DFT results

compound; space group; system; theory; remark; result; experimental value
Cu1 Sn2 Te3; Immm; -; PET-OMat-S (machine-learned potential); -; mean atomic volume 28 Å³ per atom; -
C8H8O2Te2; P-1; at 6 gigapascals; rVV10; -; density of states within about 0.4 eV of the Fermi energy 0.087 states/eV per atom; -
Co1 Mo1 Ti1 Zr1; P4mm; -; LDA; -; "density of states within about 0.2 eV of the Fermi energy 1.006 states/eV per atom; average electron speed at the Fermi level 2.698 10⁵ m/s; largest single-site spin moment (m_max) 0.000 Bohr magnetons"; -
Hf1 N2 Zr1; P-6m2; initialized in the P-6m2 phase; vdW-DF2; -; density of states within about 0.2 eV of the Fermi energy 0.269 states/eV per atom; -
Cd1 O6 Te1 Ti1; P-31c; -; HSE06; -; calculated electronic band gap 3.9 eV; -
Cd1 Cu2 Ga2 S6 Zn1; P1; under biaxial strain of +1.2% in the (001) plane; PBEsol; -; mean atomic volume 20 Å³ per atom; -
VAg3; I4/mmm; -; r2SCAN; not the ground state; total magnetic moment per atom 0.8 μ_B/atom; -
As1 S4 Sc4; C2/m; +1.5% [100] uniaxial strain; r2SCAN; -; "unit-cell parameter a 12.62 Å; unit-cell edge length b 3.714 Å; length of lattice vector c 9.187 Å; density ρ 3.431 g/cc; mean NN distance 2.582 Å; minimum first-shell distance around Sc 2.536 Å"; -
Ba1 Ir1 P2 Rh1; I-4m2; -; r2SCAN; -; "density of states within about 0.2 eV of the Fermi energy 0.507 states/eV per atom; GH 54.90 GPa; VRH Young's modulus 140.0 GPa; C11 222.9 GPa; C12 96.58 GPa; C13 54.29 GPa"; -
Bi10 La6 Nb1 Ti1; P-31m; under biaxial strain of +0.5% in the (0001) plane; r2SCAN; -; "unit-cell parameter a 9.885 Å; length of lattice vector c 6.419 Å; density ρ 9.367 g/cc; mean NN distance 3.132 Å; minimum first-shell distance around Bi 2.962 Å; longest Bi–X distance (X = first-shell neighbor) 3.638 Å"; -
B1 La1 Rh3; Pm-3m; -; PBEsol; -; mean atomic volume 15 Å³ per atom; volume 15.27 Å³/atom (diffraction)
Fe1 Ga1 O4; I41md; under biaxial strain of +0.8% in the (001) plane; HSE06; -; total magnetic moment per atom 0.0 μ_B/atom; -
Ba2 Mn1 S6 U1; Fm-3m; +1.5% strain along [110], no Poisson relaxation; r2SCAN; -; "largest single-site spin moment (m_max) 4.189 Bohr magnetons; strain energy per atom 1.598 meV atom⁻¹; axial stress under uniaxial loading (tensile positive) 1.413 GPa"; -
Hg3 Mn1 Se4; P-43m; alternating spin-up and spin-down (001) planes; r2SCAN; -; "largest single-site spin moment (m_max) 4.349 Bohr magnetons; energy referenced to the solution from a ferromagnetic initial guess -10.59 meV per Mn atom"; -
Ca2OsBiO6; R-3; -2% biaxial strain in the (0001) plane; LMBJ; -; calculated electronic band gap 1.7 eV; -
Al2 Cr1 S4; P-1; -; SevenNet-0 (machine-learned potential); doubtful; formation energy from the elements -0.9 eV per atom; -
TiTaGe; P4/nmm; on the lattice of HfTaGe; PBEsol; -; "power reflection coefficient at 589 nm 53.83 %; 589 nm refractive index 3.655; imaginary part of the refractive index at 589 nm 3.162; 193 nm refractive index 1.752; imaginary part of the refractive index at 193 nm 2.525"; -
Cu3 Ga1; Fm-3m; -; LAK; -; "density of states within about 0.2 eV of the Fermi energy 0.265 states/eV per atom; average electron speed at the Fermi level 12.04 10⁵ m/s"; -
Bi1 Br6 Cd1 Rb1; P312; -; PBEsol; doubtful: two programs disagree under PBEsol; electron band mass 0.68 m_0; -
Cd2 Pb3 S5; I4/mmm; under biaxial strain of -1.5% in the (100) plane; r2SCAN+rVV10; -; mean atomic volume 24 Å³ per atom; -
As1 Au2 Ba4 P1; P2/m; -; r2SCAN; without LO-TO splitting; ω_max(Γ) 197 cm-1; -
Ga8 P7 Sb1; I-42m; +1.6% biaxial strain parallel to (001), zero out-of-plane strain; mTASK; -; calculated smallest direct gap 2.204 eV; -
Mg4PdHg2; R-3m; -; LDA; -; calculated electronic band gap 0.0 eV; -
Cs3 O4 Sb1; Imm2; -; HSE06; -; calculated smallest direct gap 4.396 eV; -